Simulation summary

Crystal; Space group; Case; expt.; Theory; Remark; Result
rhombohedral BaAu3Si; R3m, #160; -; -; HSE06; -; mean atomic volume 23.4 A^3/atom
cubic vanadium (V); Pm-3n, #223; -; V (Im-3m): volume 13.86 Å³/atom (diffraction); GAM; -; mean atomic volume 13.8 A^3/atom
tetragonal Ca2AlBiO6; I4/m, #87; -; -; SevenNet-0 (machine-learned potential); -; mean atomic volume 12.2 A^3/atom
Ti2Zn2C; R-3m; -; -; r2SCAN; -; ρλ figure of merit for c-axis transport 29.81 10⁻¹⁶ Ω m²
cubic PbZn3Se4; P-43m, #215; on the lattice of PbZn3S4; -; HSE06; -; calculated minimum direct band gap 1.986 eV
orthorhombic TiMo3; Immm, #71; -; -; r²SCAN+rVV10; -; "N(E) within ~0.2 eV of EF 0.618 states/eV per atom; average vF 5.198 10⁵ m/s"
tetragonal NaLuO2; I41/amd, #141; -; -; HSE06+BSE; -; BSE refractive index at 589 nm 2.011
orthorhombic TaWAu8; Cmmm, #65; -; -; r2SCAN; -; N(E) within ~0.2 eV of EF 0.405 states/eV per atom
triclinic AsPO2F6; P-1, #2; -; -; PBE0+SOC; -; calculated minimum direct band gap 8.009 eV
Y2TiIn2; Immm; -; -; r2SCAN; -; heat of formation -0.43 eV/atom
orthorhombic SnGe2C2; Imm2, #44; -; -; HSE06; -; calculated electronic band gap 0.00 eV
tetragonal VPd2Pt; P4/mmm, #123; -0.8% biaxial strain in the (100) plane; -; rSCAN; -; "N(E) within ~0.2 eV of EF 0.888 states/eV per atom; average vF 2.860 10⁵ m/s; DOS spin polarization near EF 69.66 %; largest atomic spin magnetic moment 1.645 μB"
wurtzite gallium(III) phosphide; -; -; GaP (F-43m): formation enthalpy -100 kJ/mol, or -0.53 eV/atom (298 K, thermochemical tables); HSE06; doubtful: it includes the strain energy of another functional's geometry; heat of formation -0.50 eV/atom
tetragonal SrAuSn; P4/nmm, #129; on the lattice of SrRhSn; -; PBEsol; -; "direction-averaged Drude plasma frequency 3.308 eV; intraband plasma frequency ωp (E ∥ ab) 3.653 eV; bare c-axis plasma frequency ωp,c 2.476 eV; ρ0λ averaged over transport directions 18.22 10⁻¹⁶ Ω m²; (ρλ)_ab 14.72 10⁻¹⁶ Ω m²; ρλ figure of merit for c-axis transport 34.73 10⁻¹⁶ Ω m²"
CaZnSiTe4; I-4; -; -; PBEsol; -; mean atomic volume 32.1 A^3/atom
monoclinic Ba2CdCaSe4; P2/m, #10; -; -; r2SCAN; -; "lowest zone-centre optic mode frequency (negative when imaginary) 36.63 cm⁻¹; orientationally averaged electronic relative permittivity εr,∞ 5.876; static refractive index n(0) averaged over directions 2.424"
rhombohedral KRhO2; R3m, #160; -; -; PBEsol on HSE06 bands + SOC; -; "mean mobility of electrons over crystal directions at 300 K 19.86 cm2/V·s; μe in the basal plane at 300 K 22.78 cm2/V·s; electron mobility along the c axis at 300 K 14.02 cm2/V·s"
In2Ga2PAs3; R3m; +1% biaxial strain in the (10-10) plane; -; PBEsol; -; "strain energy per atom 1.827 meV/atom; average in-plane stress (tensile positive) 1.183 GPa"
tetragonal TlCdF2Cl; P4mm, #99; -; -; rVV10; -; mean atomic volume 21.6 A^3/atom
tetragonal KRbNa2S2; P4mm, #99; -; -; PBEsol; -; "elastic stiffness c13 19.05 GPa; elastic stiffness c33 39.20 GPa; elastic stiffness c44 11.43 GPa; VRH Poisson's ratio 0.278; speed of sound (longitudinal, polycrystalline) 4.128 km/s; transverse wave speed cT in a polycrystalline solid 2.288 km/s"
cubic K2TaRuO6; Fm-3m, #225; -; -; r2SCAN; "not the ground state; doubtful: the cells may be in different spin or electronic states, so their differences needn't come from the stated change"; mean atomic volume 12.3 A^3/atom
orthorhombic Co4GaAl2Sn; Pmmm, #47; -; -; LDA+SOC; -; "N(E) within ~0.4 eV of EF 0.637 states/eV per atom; largest atomic spin magnetic moment 0.490 μB; largest magnitude of the atomic orbital moment μL 0.027 μB"
tetragonal BaAgAu2Ga; I-4m2, #119; -; -; r²SCAN+D3(BJ)-ATM+SOC; -; mean atomic volume 23.4 A^3/atom
tetragonal Cd3SeTe2; I-4m2, #119; -; -; PET-MAD-S 1.6+D3(BJ) (machine-learned potential); -; "direction-averaged lattice contribution to the thermal conductivity at 300 K 3.632 W m-1 K-1; 300 K lattice thermal conductivity (LTC) transverse to the c axis 3.926 W m-1 K-1; isotropic average of the lattice thermal conductivity tensor at 300 K in the absence of isotopic disorder 3.676 W m-1 K-1"